At the r²SCAN+U level, tetragonal Rb₃TiCl₂F₄ [P4/mmm, tetragonal] shows an atomic volume of 22.4 Å3/atom. According to r2SCAN, cubic Nb₃Fe₃C [Fd-3m, cubic] has an atomic volume of 13.6 Å3/atom. At the HSE06 level, monoclinic BeCO₃·H₂O [Pc, monoclinic] shows an atomic volume of 9.4 Å3/atom. According to r2SCAN, tetragonal KCaCo₂N₂ [P-4m2, tetragonal] has an atomic volume of 16.9 Å3/atom. At the r²SCANh level, trigonal SrCd₂P₂ [P-3m1, trigonal] shows an atomic volume of 23.9 Å3/atom. According to r2SCAN, tetragonal MnCo₂As [I-4, tetragonal] has an atomic volume of 12.9 Å3/atom. According to r2SCAN, tetragonal BaSmPt [P4/nmm, tetragonal] has an atomic volume of 32.2 Å3/atom. According to r²SCAN+U, orthorhombic K₂CoO₃ [Cmcm, orthorhombic] has an atomic volume of 18.0 Å3/atom. At the r2SCAN level, hexagonal K₉Mn₂N₆ [P-62m, hexagonal] shows an atomic volume of 26.1 Å3/atom. According to r²SCAN+rVV10, RbNaCu2O4 [P21/m] has an atomic volume of 15.8 Å3/atom. At the PBE level, SrGd2Al2O7 [I4/mmm] shows an atomic volume of 11.6 Å3/atom. At the r²SCAN+U level, La2CoO4 [I4/mmm] shows an atomic volume of 14.6 Å3/atom. Measurements on La2CoO4 (Cmce) find a volume of 13.50 Å³/atom (diffraction).